DFT results

- ordered CuIn0.5Al1.5 in No. 42, (110) slab, d_slab = 4.3 Å: GGA-PBEsol nearest-neighbor distance averaged over all atoms 2.515 Å, height difference between the highest and lowest nuclei in the film 3.219 Å, minimum atomic pair distance r_min 2.427 Å
- CdHg2Zn2Te5 in No. 8, (010) slab, d_slab = 6.6 Å: HSE06@PBE calculated bandgap energy 2.05 eV
- ordered MoAs0.5P0.5 in No. 31, (100) slab, d_slab = 8.3 Å: LDA (remark: doubtful: it includes the strain energy of another functional's geometry) γ_surf 2.20 J m-2
- InGa4AlN6 in P3m1, neutral Al-on-Ga antisite (site 1 of 4), 36-atom cell, from the pure elements: GGA-PBEsol formation energy E_f -1.72 eV
- ordered Cd0.8Hg0.2Te in No. 160: PW91 hole effective mass (harmonic mean over directions) 0.106 m0
- TaMn2Al in Fm-3m: SevenNet-l3i5 (machine-learned potential) volume 13.4 A^3/atom
- TiSn2S6 in No. 12, 2D sheet, 1-layer-thick film: AM05 calculated bandgap energy 0.56 eV
- L12 Pd3Au: GGA-PBE (remark: doubtful) density of states within about 0.4 eV of the Fermi energy 1.180 states/eV per atom, ΔH_mix from the Fm-3m end members Pd and Au -49.38 meV atom⁻¹
- Sc6AlInN8 in Pm: B3LYP (remark: doubtful: it includes the strain energy of another functional's geometry) enthalpy of mixing ΔH_mix from the P21/m end members Sc3InN4 and Sc3AlN4 16.88 meV atom⁻¹
- anatase titanium(IV) oxide in No. 141, neutral O vacancy, 30-atom simulation cell: LDA calculated largest E_g near the Fermi energy 2.429 eV, calculated ε(lowest unoccupied) − ε(highest occupied) 0.000 eV [experiment: undoped TiO2 (anatase, I41/amd): band gap 3.14 eV (powder, single-beam photoacoustic spectroscopy)]
- CoCu3 in C2/c: MEAM (force field) lowest optical-branch frequency at the BZ center (negative for an imaginary mode) 122.7 cm-1
- GaAlNAs in P3m1, neutral Ga vacancy (4-fold site), 32-atom cell, from the pure elements: SCAN (remark: doubtful: it includes the strain energy of another functional's geometry) formation energy E_f 0.25 eV
- WMo2SnTe8 in No. 6: vdW-DF-C09 density of states within about 0.4 eV of the Fermi energy 0.450 states/eV per atom
- alpha-quartz silicon(IV) oxide in No. 154: r²SCAN volume 12.7 A^3/atom [experiment: volume 12.58 Å³/atom (diffraction)]
- ZrTi5O6 in No. 174: WC density of states within about 0.4 eV of the Fermi energy 0.200 states/eV per atom
- LaMn2Si2 in I4/mmm, (101) surface, 11.3 Å film: GGA-PBE work function Φ 4.56 eV